Simulation summary

crystal & space group & system & theory & remark & result & lab value \\
\hline
Cs2MnCl6 & Fm-3m & - & LDA & - & absorption length at 30.4 nm (TDDFT) 142.0 nm; absorption length at 58.4 nm (TDDFT) 9.5 nm; reflectivity at 30.4 nm (TDDFT) 0.41 %; reflectivity at 58.4 nm (TDDFT) 12.6 %; optical penetration depth at 30.4 nm divided by that at 58.4 nm 15.0 & - \\
Dy$_{2}$NiAs$_{2}$ & R$\bar{3}$m, #166 & - & PET-OMat, quasi-harmonic to first order (on a structure that the potential relaxed and DFT didn't) & - & average linear thermal expansion coefficient at 300 K (machine-learning potential) 10.5 10⁻⁶/K; mean linear thermal expansion coefficient from 300 to 1000 K predicted by a machine-learning potential 10.8 10⁻⁶/K; mean Grüneisen constant at 300 K using a machine-learned force field 1.50; linear thermal expansion coefficient along the a axis at 300 K from a machine-learning potential 14.3 10⁻⁶/K; MLIP-predicted axial thermal expansion coefficient α$_{b}$ at 300 K 14.3 10⁻⁶/K; coefficient of linear thermal expansion parallel to c at 300 K (machine learning force field) 2.9 10⁻⁶/K & - \\
AgNO$_{3}$·H$_{2}$O & C2, #5 & - & r2SCAN & - & formation energy -0.56 eV atom⁻¹ & - \\
PtSnS & Pca21 & - & r2SCAN & - & electronic dielectric constant 16.97; lowest zone-centre optical mode frequency 88 cm^-1; max. Gamma-point phonon frequency (incl. LO/TO splitting) 330 cm^-1 & - \\
KInZrBr$_{6}$ & R3, #146 & - & r²SCAN+rVV10 with independent particles and HSE06's gap, where absorption reaches 1 per μm & by direct transitions alone, 0.18 eV above the indirect gap & E(α = 1 μm⁻¹) 3.27 eV & - \\
Ta$_{2}$RuH & I4/mcm, #140 & - & r2SCAN & - & magnetic moment per atom 0.00 μ_B/atom & - \\
BaSn(PO$_{4}$)$_{2}$ & C2/m, #12 & - & LDA & - & density 4.55 g cm⁻³ & density = 4.369 g/cm³ (single crystal, 298 K, X-ray density, single-crystal X-ray diffraction) \\
KSeCN & Pbcm & - & r²SCAN+rVV10 & without LO-TO splitting & highest optical phonon frequency at Γ 2074 cm^-1 & KSeCN (P21/c): highest zone-centre phonon = 2074 cm⁻¹ (powder, Raman) \\
chalcopyrite-type LiPN$_{2}$ & - & - & r2SCAN & - & calculated electronic band gap 4.35 eV & - \\
Li$_{2}$BaSiS$_{4}$ & I$\bar{4}$2m, #121 & - & r2SCAN & - & d$_{h}$ 0.0 pC/N; maximum shear piezoelectric coefficient 10.3 pC/N; maximum thickness-shear electromechanical coupling coefficient k² 2.2 % & - \\
RhAsS & P2$_{1}$3, #198 & temperature: 300 & Boltzmann equation in PET-MAD, on a structure that the potential relaxed and DFT didn't & - & wave-like tunneling fraction of κ$_{L}$ at 300 K from the Boltzmann transport equation with a machine learning potential 0.0 %; Γ$_{4ph}$/Γ$_{total}$ of heat-carrying modes (300 K, BTE, ML potential) 2 %; thermal-conductivity-weighted median phonon mean free path at 300 K from the BTE with a machine-learning interatomic potential 124.0 nm & - \\
fergusonite LaNbO$_{4}$ & - & - & r²SCAN+rVV10 & - & magnetic moment per atom 0.00 μ_B/atom & - \\